Simulation summary

ZrTiSnS₆ (R3, rhombohedral) | PET-MAD-S 1.6+D3(BJ) (machine-learned potential) | frequency of the lowest Γ-point optical mode (negative values denote imaginary frequencies) 56.76 cm⁻¹
tin selenide (SnSe) (I4/m, tetragonal) | HSE06 | cell volume per atom 34.5 Å3/atom; vs experiment: SnSe (Fm-3m): volume 27.27 Å³/atom (diffraction)
C₅H₅Cl₃GaN (P2₁/c, monoclinic) | rVV10 | E_f -0.46 eV/atom
Rh2MnIn (P4/mmm) | PBEsol | longitudinal wave velocity of the polycrystalline aggregate 5.304 km s⁻¹ | polycrystalline transverse sound velocity 2.792 km s⁻¹ | Debye temperature from elastic constants 378.4 K
Ni₁₂AlP₃ (P4/mmm, tetragonal), at p = 3 GPa | r2SCAN+rVV10 | cell volume per atom 10.2 Å3/atom
Mn₃Co₄Al (Cmmm, orthorhombic), +0.75% equibiaxial strain in (001) | PBEsol | lattice constant a 5.646 Å | length of lattice vector b 11.29 Å | unit-cell parameter c 2.808 Å | mass per unit volume 7.933 g/cc | mean nearest-neighbor separation 2.431 Å | smallest first-neighbour distance of manganese 2.423 Å
Ca₂NiO₄ (I4/mmm, tetragonal), moments aligned ferromagnetically | RPA@r2SCAN | E_f -2.16 eV/atom
CaRuCuSi₂ (I-4m2, tetragonal), -1.5% equibiaxial strain in (001) | PBEsol+DMFT | calculated Eg 0.00 eV
Ag₂S₃ (Immm, orthorhombic) | PBEsol | E_f 0.23 eV/atom
beta-chromium phosphate, (110)-layered antiferromagnetic order | WC | max. atomic spin moment ms 2.334 μ_B; vs experiment: CrPO4 (Cmcm): ordered moment 2.55 μB (for Cr, give or take 0.1, at 5 K, by neutron diffraction, on a powder)
Ga₃PBiSb (P3m1, trigonal) | LDA (remark: without LO-TO splitting) | highest optical phonon frequency at Γ 339 cm⁻¹
TiZn₇ (Fm-3m, cubic) | AM05 | cell volume per atom 14.1 Å3/atom
Ni₂Cu₄Al (R3m, rhombohedral) | PET-OMat-S (machine-learned potential) | C44 52.39 GPa | Poisson's ratio (Hill) 0.330 | longitudinal wave velocity of the polycrystalline aggregate 5.279 km s⁻¹ | polycrystalline transverse sound velocity 2.656 km s⁻¹ | Debye temperature from elastic constants 388.7 K
W₃MoO₁₂ (Pmmm, orthorhombic) | PET-MAD-S 1.6 (machine-learned potential) (remark: without LO-TO splitting) | highest optical phonon frequency at Γ 966 cm⁻¹
Mg3VNi4 (R-3m), -2.4% uniaxial strain along [11-20] | r2SCAN | cell volume per atom 13.0 Å3/atom
CsTlLi₂Br₄ (I-42m, tetragonal) | PET-OMat-S (machine-learned potential) | E_f -1.47 eV/atom